Formula & Symmetry & System & Method & Atomic volume [Å3/atom] & experiment \\
\hline
Lu3S2 & R-3m & - & r²SCAN+SOC & 21.9 & - \\
Ta3Cu2Al3 & P3m1 & - & PET-OMat-S (machine-learned potential) & 16.8 & - \\
MgZr2Zn & P4mm & - & HSEsol+SOC & 20.3 & - \\
NbNi & P4/nmm & - & MS-PBEl & 14.3 & - \\
CaLu3 & P-6m2 & - & r²SCAN-L & 31.3 & - \\
Mg2AgAlS4 & I-42m & - & PBEsol & 21.6 & - \\
CaHOF & R3m & biaxially strained by +0.8% in the (0001) plane & vdW-DF3-opt2 & 13.7 & - \\
Al6As5Sb & P3m1 & +1.5% biaxial strain in the (0001) plane & PET-OMat-S+D3(BJ) (machine-learned potential) & 24.3 & - \\
RbCdBiI6 & P312 & P = 3 GPa & PET-MAD-S 1.6 (machine-learned potential) & 39.8 & - \\
TiMoS2Te2 & P-6m2 & - & r²SCAN+rVV10 & 22.2 & - \\
CdLaCuGa2 & I-4m2 & - & r²SCAN & 20.4 & - \\
H2HgNCl & Pmma & -1% [010] uniaxial strain & MACE-MPA-0+D3(BJ) (machine-learned potential) & 15.6 & - \\
Mg2AgInSe4 & I-42m & biaxially strained by -1.5% in the (100) plane & PET-OMat-S (machine-learned potential) & 27.6 & - \\
Ca3CdO4 & Cmmm & - & PBEsol & 13.3 & - \\
WNi2 & P6/mmm & - & EAM (force field) & 13.0 & - \\
LiBeAs & P4/nmm & - & PBEsol & 14.1 & volume 14.57 Å³/atom (diffraction) \\
Nb3Au & Pm-3n & -0.5% biaxial strain in the (110) plane & r²SCAN+SOC & 17.6 & unstrained Nb3Au (Pm-3n): volume 17.73 Å³/atom (diffraction) \\
Ge2SSe & R-3m & - & AM05 & 20.9 & - \\
Zr2TiAu & P42/mmc & - & PBEsol & 18.9 & - \\
CoNiZn2 & P4/mmm & - & r²SCAN+rVV10 & 11.7 & - \\
chalcopyrite ZnSiN2 & - & - & PBEsol & 10.2 & - \\
Ba2ScO4 & I4/mmm & - & r²SCAN & 16.5 & - \\
AgAuCdSiS4 & I-4 & - & HISS & 22.0 & - \\
Na5H4F & R-3m & - & PBEsol & 13.4 & - \\
LaCo4Al & Cmmm & - & r²SCAN & 15.6 & - \\
Ta4CuNi2 & Cmmm & - & SOGGA & 14.4 & - \\
Ti4CN3 & R-3m & - & r²SCAN & 9.6 & - \\
Al2BAs3 & P3m1 & biaxially strained by +3% in the (0001) plane & PBEsol & 20.7 & - \\
Ti2N2O & Cmc21 & - & PET-OMAD-S (machine-learned potential) & 16.2 & - \\
Sr2Y2AgAuSe6 & Amm2 & - & PBEsol & 24.5 & - \\
CaAg4P2 & Cmmm & biaxially strained by -0.8% in the (001) plane & HSE06 & 18.4 & - \\
MgBeZn2Se4 & P3m1 & - & PBEsol+U & 21.7 & - \\